First-principles data

LAK predicts that SrPdRhGe2 (I-4m2, #119) (at the lattice parameters of CaPdRhGe2) has a DOS near EF (about ±0.2 eV) of 0.609 states/eV per atom.
DFT-r2SCAN gives VRuCo2 (P4/mmm, #123) a DOS near EF (about ±0.2 eV) of 0.912 states/eV per atom, a mean Fermi velocity ⟨vF⟩ of 3.398 10⁵ m/s, a VRH shear modulus G of 150.1 GPa, a polycrystalline Young's modulus (Hill) of 382.5 GPa, a c11 of 397.3 GPa and a c12 of 245.9 GPa.
In experiments on ZnGeAs2 (I-42d), the formation enthalpy is -73.2 kJ/mol. DFT-r2SCAN gives chalcopyrite ZnGeAs2 (I-42d) a formation energy of -0.23 eV atom⁻¹.
DFT-r2SCAN gives Al4PAsSb2 (R3m) a min. optical phonon freq. at Γ (imag. as negative) of 47.38 1/cm, a mean κ_lat (T = 300 K) of 28.54 W/mK, a κ_lat ⊥ c at room temperature of 33.36 W/mK and an average lattice thermal conductivity of the isotopically pure crystal at room temperature of 28.92 W/mK.
mBEEF predicts that gallium antimonide-I (biaxially strained by -1% in the (001) plane) has an atomic volume of 28.9 Å³ per atom.
Measurements on unstrained Na2PdC2 (P-3m1) find a smallest direct gap of 2.09 eV (powder, diffuse reflectance). HSE12s gives Na2PdC2 (P-3m1) (-3.6% uniaxial strain along [0001], other dimensions held) a calculated band-gap energy of 1.49 eV.
MS-B86bl gives NiAs-type SnCu (P63/mmc) (+2% biaxial strain in the (0001) plane, other dimensions held) a DOS near EF (about ±0.2 eV) of 0.332 states/eV per atom, a mean Fermi velocity ⟨vF⟩ of 11.76 10⁵ m/s, a ΔE vs. the undeformed cell of 6.499 meV atom⁻¹ and a mean in-plane stress σ∥ (positive = tensile) of 3.896 GPa.
When unstrained CdF2 (Fm-3m) is measured, the smallest direct gap is 8.4 eV. evGW@r2SCAN gives fluorite cadmium(II) fluoride (Fm-3m, #225) ([111] axis strained uniaxially by -0.75%) a calculated lowest direct band-gap energy E_dir of 7.677 eV.
DFT-r2SCAN gives LaPdZnGa2 (F222, #22) a DOS near EF (about ±0.4 eV) of 0.584 states/eV per atom.
DFT-HSE06 gives Al5P3NSb (R3m, #160) a DOS near EF (about ±0.2 eV) of 0.070 states/eV per atom.
DFT-PBEsol gives TiMnRhPb (F-43m) a DOS near EF (about ±0.2 eV) of 0.442 states/eV per atom, a mean Fermi velocity ⟨vF⟩ of 1.520 10⁵ m/s, a VRH shear modulus G of 75.71 GPa, a polycrystalline Young's modulus (Hill) of 200.4 GPa, a c11 of 277.8 GPa and a c12 of 144.4 GPa.
DFT-PBEsol gives Y2AlGaO6 (P21/c) a vL (polycrystal) of 7.560 km s⁻¹, a speed of sound (shear waves, polycrystal) of 4.161 km s⁻¹ and an elastic Debye temperature θD of 629.9 K.
r2SCAN+D4 predicts that Li4HF3 (Pm-3m, #221) ([110]–[001] shear strain: +0.75%) has an εs of 9.0.
Experiment gives Ag2GeO3 (phase not stated) a band gap of 1.8 eV. DFT-HSE06 gives Ag2GeO3 (P212121) a calculated band-gap energy of 1.49 eV.
DFT-r2SCAN gives MoIrSi (Imma, #74) a mass density of 12.43 g cm⁻³, a mean NN distance of 2.434 angstrom, a lattice constant a of 4.580 angstrom, a b of 5.123 angstrom, a length of lattice vector c of 7.200 angstrom and a mean distance between the silicon site and the 11 closest atoms of 2.690 angstrom.
DFT (LDA) predicts that BeZn2PbTe4 (P-42m, #111) has a formation energy of -0.17 eV atom⁻¹.
DFT-r2SCAN gives Ta2TiC3 (Immm, #71) a formation energy of -0.90 eV atom⁻¹.
mBJ gives In2AlP2Sb (Cm) a harmonic average of the effective mass of holes over crystal directions of 0.436 m_e.
DFT-r2SCAN gives Ti3MoIr2 (Cmmm, #65) (biaxially strained by -1% in the (001) plane) (remark: without LO-TO splitting) a maximum zone-center phonon frequency (no LO-TO splitting) of 302 1/cm.
DFT-r2SCAN predicts that LaInSi2 (P-3m1, #164) (biaxially strained by -4.5% in the (11-20) plane) has a DOS near EF (about ±0.2 eV) of 0.308 states/eV per atom, a ΔE vs. the undeformed cell of 37.85 meV atom⁻¹ and a mean in-plane stress σ∥ (positive = tensile) of -5.721 GPa.
DFT-PBEsol predicts that SrCa3SiGeO8 (C2, #5) (remark: doubtful) has a harmonic average of the effective mass of holes over crystal directions of 1.816 m_e.
DFT-HSE06 predicts that eta-AuSn4 (Ccce, #68) has a calculated band-gap energy of 0.00 eV.
HSE06+D3(BJ) predicts that vanadium ditelluride (P63mc, #186) (remark: doubtful) has a min. optical phonon freq. at Γ (imag. as negative) of -104.9 1/cm.
mBJ predicts that ordered BeTe0.5S0.5 (P2/m, #10) has a calculated band-gap energy of 2.56 eV.